We ran DFT (r2SCAN) on NiPtO3 (space group R-3, rhombohedral) (remark: not the ground state) and found that its largest on-site spin moment is 1.631 μ_B. We ran DFT-PBEsol on Mg2CuF8 (space group C2/m, monoclinic) and found that its strong-absorption edge at α = 10 × 10⁴ cm⁻¹ is 1.067 eV, its n at 589 nm is 1.592, its n at 193 nm is 1.239 and its k (193 nm) is 0.001. When MnTe2 (manganese ditelluride) (space group Pa-3, cubic) is calculated with DFT (LDA), the density of states within about 0.4 eV of the Fermi energy is 1.036 states/eV per atom, the spin polarization P close to the Fermi level is -40.87 % and the largest on-site spin moment is 2.700 μ_B. Measurements on it find an ordered moment of 4.28 μB (for Mn, at 4 K). We ran DFT-PBEsol on a (100)-cut slab of LuZnSn2 (~8 Å thick, outermost Lu replaced by Sc) and found that its WF is 4.1 eV. We ran rMS-RPBEl on the (110) surface of IrAl3 (space group Pnma) (7.8 Å film) and found that its WF is 4.2 eV. When a neutral Pd vacancy (next to 8 Pd, 2 Ta and 2 Te) in TaPd6Te (space group P4/mmm, tetragonal) (32-atom cell, μ_i = μ_i(pure element)) is calculated with SevenNet-l3i5 (machine-learned potential), the E_f is 1.1 eV. We ran HSEsol on ZrNbSb (space group Pnma, orthorhombic) and found that its density of states within about 0.4 eV of the Fermi energy is 0.381 states/eV per atom. When a (010)-oriented surface of ordered Hg0.4Zn0.6S0.8Se0.2 (space group Cm, monoclinic) (3.9 Å thin film) is calculated with HISS, the theoretical minimum direct energy gap is 3.326 eV. We ran PET-MAD-S 1.6 (machine-learned potential) on SrTeF6 (space group C2/m, monoclinic) (remark: without LO-TO splitting) and found that its highest phonon wavenumber at q = 0 (without LO–TO splitting) is 561 cm-1. We ran DFT (r2SCAN) on BaSr2AlO (space group P4/mmm, tetragonal) and found that its density of states within about 0.4 eV of the Fermi energy is 0.671 states/eV per atom. When Sc on the Ta site in TaS2 (tantalum disulfide) (space group R-3m, rhombohedral) (25% Sc-doped) is calculated with r²SCAN+D3(BJ), the lattice parameter along the a axis is 3.453 Å, the unit-cell edge length c is 17.90 Å, the average distance from the dopant site to its 6 nearest neighbors is 2.524 Å and the relative variation of the volume per atom is 4.012 %. We ran hybrid DFT (HSE06) on Mg substituting for Sc in ScRhAu2 (space group P4/mmm) (1 in 8) and found that its ΔE_sub is 1.1 eV. When a neutral Al-on-Sb antisite (next to 2 Ga and 2 In) in InGa2AlSb4 (space group P-4m2) (32-atom cell) is calculated with DFT (r2SCAN), the mean outward NN displacement Δr around the defect is -0.122 Å and the largest displacement of a host atom is 0.163 Å. We ran hybrid DFT (HSE06) on the (010) surface of Ag2SnSSe2 (space group Cmc21) (3.6 Å film) and found that its theoretical minimum direct energy gap is 1.964 eV. We ran MACE-MPA-0 (machine-learned potential) on a (101)-oriented surface of Nb4AlB (space group P4/mcc, tetragonal) (5.8 Å thin film) and found that its E_surf is 2.2 J/m². We ran DFT-PBEsol on a (010)-oriented surface of RuInO4 (space group P2/c, monoclinic) (11.4 Å thin film) (remark: not the ground state; doubtful) and found that its WF is 5.4 eV. We ran Hartree-Fock on As substituting for Sb in ZnSiSb2 (space group I-42d) (1 in 32) and found that its theoretical width of the largest electronic gap close to E_F is 6.239 eV and its theoretical energy separation between the highest filled and lowest empty states is 6.239 eV. When ordered YTe0.5Se0.5 (space group P63/mmc, hexagonal) is calculated with DFT (r2SCAN), the density of states within about 0.2 eV of the Fermi energy is 0.293 states/eV per atom. We ran DFT-PBEsol on Ti2CoNiGe2 (space group Pmc21) and found that its density of states within about 0.4 eV of the Fermi energy is 0.737 states/eV per atom. We ran HSE06+D3(BJ) on Bi substituting for Mo (site 2 of 2) in VMo2TaS8 (space group Pmm2) (1 in 4) and found that its ΔE_sub is 5.6 eV. When benitoite-type BaSi4O9 is calculated with DFT (LDA) (remark: doubtful: it includes the strain energy of another functional's geometry), the ΔH_f is -3.2 eV per atom. We ran DFT (r2SCAN) on a (11-20)-oriented surface of La2CoNiO6 (space group R-3, rhombohedral) (5.4 Å thin film) and found that its WF is 5.0 eV. We ran M08-SO on P on the Se site (site 2 of 2) in ordered HgS0.25Se0.75 (space group Pmn21, orthorhombic) (1 of 12 replaced) (remark: doubtful: the k-mesh, or the interpolation on it, may be too coarse) and found that its theoretical width of the largest electronic gap close to E_F is 1.659 eV and its theoretical energy separation between the highest filled and lowest empty states is 1.659 eV. When Ta7VCr2Mn2 (space group I4mm, tetragonal) is calculated with PET-OMat-S (machine-learned potential), the incompressibility is 206 GPa.